{"compound": "Al3Nb5", "space_group": "Cmmm", "system": "lattice fixed to that of Nb5In3", "method": "HISS", "DOS near EF (about ±0.2 eV) [states/eV per atom]": 0.507}
{"compound": "body-centered cubic aluminum", "method": "PBEsol", "average volume per atom [Å^3/atom]": 17, "expt.": "Al (Fm-3m): volume = 16.60 Å³/atom (diffraction)"}
{"compound": "Al2CrZn", "space_group": "I-4m2", "method": "PBEsol+SOC", "DOS near EF (about ±0.2 eV) [states/eV per atom]": 0.272}
{"compound": "RhSn", "space_group": "P63/mmc", "method": "PET-OMAD-S (machine-learned potential)", "lowest optical-branch frequency at the BZ center (negative for an imaginary mode) [cm⁻¹]": 145.5}